Simulation summary

GGA-PBE predicts that ordered BaZr₀.₅Ti₀.₅O₃ [Amm2] (ε_biax = +3% in the (001) plane, all other strains zero) has a reciprocal of the direction-averaged inverse hole effective mass of 1.345 m0.

DFT-LDA predicts that Y2ScInN4 [Pmmm] (+4.5% shear strain between [100] and [010]) has a reciprocal of the direction-averaged inverse hole effective mass of 0.342 m0, a ΔE vs. the undeformed cell of 10.79 meV per atom and a shear stress of 5.971 GPa.

rSCAN predicts that a 2D sheet of S₂Sn has a reciprocal of the direction-averaged inverse hole effective mass of 0.468 m0.

GLLB-SC gives AlGaHfMoO₈ [Cm] (remark: doubtful) a reciprocal of the direction-averaged inverse hole effective mass of 6.509 m0.

DFT-LDA gives InGaAl2O6 [Cm] (+3% biaxial strain in the (010) plane) (remark: doubtful) a reciprocal of the direction-averaged inverse hole effective mass of 2.857 m0.

GLLB-SC gives ordered SrHf₀.₅Ti₀.₅O₃ [Amm2] (+3% isotropic strain within the (001) plane) (remark: doubtful) a reciprocal of the direction-averaged inverse hole effective mass of 1.874 m0.

GGA-PBE predicts that a 2D sheet of ordered HfSe₁.₅S₀.₅ (uniaxially strained by -1.6% along a shortest lattice vector) has a reciprocal of the direction-averaged inverse hole effective mass of 0.183 m0, a ΔE vs. the undeformed cell of 2.440 meV per atom and a uniaxial stress (tension positive) of -1.188 N/m.

GGA-PBE predicts that α-CsI₃Pb [Pm3̄m] has a reciprocal of the direction-averaged inverse hole effective mass of 0.150 m0.

PBE+rVV10L gives In4Se3S [P3m1] a reciprocal of the direction-averaged inverse hole effective mass of 0.159 m0.

PBE+D3 gives Bi₃SbTe₆ [R3m] (-2.4% isotropic strain within the (0001) plane) a reciprocal of the direction-averaged inverse hole effective mass of 0.076 m0, a ΔE vs. the undeformed cell of 8.778 meV per atom and an average of the two in-plane principal stresses (tension taken as positive) of -1.742 GPa.

GGA-PBE gives MgO₃Zn₂ [Cmc2₁] (ε_biax = +3% in the (001) plane, all other strains zero) (remark: doubtful) a reciprocal of the direction-averaged inverse hole effective mass of 0.750 m0.

PBE+D3(BJ) gives MgZnTe2 [P-4m2] (+1.6% biaxial strain in the (110) plane) a reciprocal of the direction-averaged inverse hole effective mass of 0.277 m0.

r2SCAN+rVV10 predicts that In6Te2Se3S [Cm] has a reciprocal of the direction-averaged inverse hole effective mass of 0.245 m0.

DFT-LDA gives Br₂H₈N₄Zn [C2/m] (ε_biax = +2% in the (001) plane, all other strains zero) (remark: doubtful) a reciprocal of the direction-averaged inverse hole effective mass of 1.403 m0.

DFT-LDA predicts that ordered AlTe₀.₃₇₅Se₀.₃₇₅S₀.₂₅ [Pm] has a reciprocal of the direction-averaged inverse hole effective mass of 0.394 m0.

Measurements on NiPS3 (C2/m) find an ordered moment of 1.05 μB (for Ni, by neutron diffraction). rev-vdW-DF2 predicts that NiPS3 [C2/m] has a reciprocal of the direction-averaged inverse hole effective mass of 0.760 m0 and a maximum atom-resolved spin moment of 1.037 μB.

GGA-PBE gives ScGaO3 [R32] (remark: doubtful) a reciprocal of the direction-averaged inverse hole effective mass of 1.446 m0.

r²SCAN gives O₆Pb₂SiTi [Fm3̄m] a reciprocal of the direction-averaged inverse hole effective mass of 0.459 m0.

GGA-PBEsol gives rhombohedral Ba₂BiO₆Ta (ε_biax = +2% in the (0001) plane, all other strains zero) (remark: doubtful) a reciprocal of the direction-averaged inverse hole effective mass of 0.430 m0.

rev-vdW-DF2 predicts that B₂O₃ [R3̄c] (remark: doubtful) has a reciprocal of the direction-averaged inverse hole effective mass of 1.944 m0.

GGA-PBEsol predicts that Ge₄SiSn [C2] (remark: doubtful) has a reciprocal of the direction-averaged inverse hole effective mass of 0.252 m0.

In the lab, GaP (F-43m) shows a hole mass of 0.5 m_e (zincblende, 300 K). GGA-PBEsol predicts that GaP has a reciprocal of the direction-averaged inverse hole effective mass of 0.207 m0.

GGA-PBE gives a 2D sheet of ordered Bi₂Te₁.₅Se₁.₅ (biaxially strained in plane by +2.25%) a reciprocal of the direction-averaged inverse hole effective mass of 1.999 m0.

GGA-PBE predicts that matlockite (ClFPb) [P4/nmm] (2 GPa) (remark: doubtful) has a reciprocal of the direction-averaged inverse hole effective mass of 0.877 m0.

GGA-PBEsol gives a 2D sheet of AlSe (uniaxially strained by +1.5% along a shortest lattice vector) a reciprocal of the direction-averaged inverse hole effective mass of 0.754 m0, a ΔE vs. the undeformed cell of 1.165 meV per atom and a uniaxial stress (tension positive) of 0.612 N/m.

GFN1-xTB (tight binding) gives GeSi₁₁ [P3m1] a reciprocal of the direction-averaged inverse hole effective mass of 0.364 m0.

GGA-PBE predicts that CsLuSn2O6 [I-42m] (remark: doubtful) has a reciprocal of the direction-averaged inverse hole effective mass of 0.817 m0.

GGA-PBEsol gives Ti2Zr3O10 [R-3m] (at 2 GPa) a reciprocal of the direction-averaged inverse hole effective mass of 0.717 m0.

DFT-LDA predicts that ordered Sn₀.₇₅Ge₀.₂₅O₂ [C2/m] (+4.5% isotropic strain within the (010) plane) has a reciprocal of the direction-averaged inverse hole effective mass of 1.642 m0.

rev-vdW-DF2 predicts that a 2D sheet of PdPtS₄ (biaxially strained in plane by -1.5%) (remark: doubtful) has a reciprocal of the direction-averaged inverse hole effective mass of 2.308 m0.

r²SCAN predicts that CdS₃Zn₂ [Cmc2₁] has a reciprocal of the direction-averaged inverse hole effective mass of 0.463 m0.

PBEsol+D3 gives AsBa₃O₈P [R3m] (under uniaxial strain of +3% in the [0001] direction) a reciprocal of the direction-averaged inverse hole effective mass of 2.574 m0.